First-principles data

crystal, symmetry, case, observed, functional, remark, result
Bi1 Ni1 Se1, P213, -, -, DFT (LDA), -, DOS near EF (about ±0.4 eV) 0.465 states/eV per atom
InAlP2, P-4m2, -, "Al0.5In0.5P (alloy, F-43m): electron mobility = 400 cm²/(V s) (1e+17 carriers per cm³, 300 K, n-type, Se-doped)", PBEsol on HSE06 bands + spin-orbit coupling, -, "mean mobility of electrons over crystal directions at 300 K 305.4 cm²/Vs; ab-plane electron mobility μe at T = 300 K 244.8 cm²/Vs; c-axis component of the electron mobility tensor at 300 K 426.5 cm²/Vs; electron mobility μe in the loading direction at T = 300 K 244.8 cm²/Vs; mean transverse electron mobility (⊥ to the loading axis, 300 K) 335.6 cm²/Vs; one-third of the trace of the hole mobility tensor at 300 K 183.2 cm²/Vs"
Sc2AlN3, P-3m1, +3% biaxial strain in the (10-10) plane, -, DFT-PBEsol, without LO-TO splitting, highest phonon wavenumber at q = 0 (without LO–TO splitting) 671 cm⁻¹
rutile magnesium difluoride, -, "uniaxial [001] strain of +2%, laterally clamped", -, PBEsol+D3, -, average electron effective mass 0.52 m0
rock-salt barium monotelluride, -, -, -, PBE0, -, calculated E_gap 2.67 eV
B1 caesium fluoride, -, -, "band gap = 9.8 eV (single crystal, direct)", DFT-PBEsol, -, calculated E_gap 5.36 eV
Al, Fm-3m, "+1% uniaxial strain along [110], other dimensions held", "unstrained Al (Fm-3m): plasma energy = 12.3 eV (Drude fit to optical data), product of resistivity and mean free path = 7.6 10⁻¹⁶ Ω m² (single crystal, by Fuchs' model, residual resistivity against thickness)", DFT-PBE, -, "DOS near EF (about ±0.2 eV) 0.387 states/eV per atom; average electron speed at the Fermi level 14.93 10⁵ m/s; Drude ħω_p (rms average over x, y and z) 12.45 eV; product of resistivity and electron mean free path, averaged over directions 5.005 10⁻¹⁶ Ω m²"
N3 Nb1 Ta2, R32, (0001) plane strained biaxially by +2.4%, -, DFT-PBEsol, -, elastic strain energy 29.07 meV per atom; average in-plane stress (tensile positive) 17.69 GPa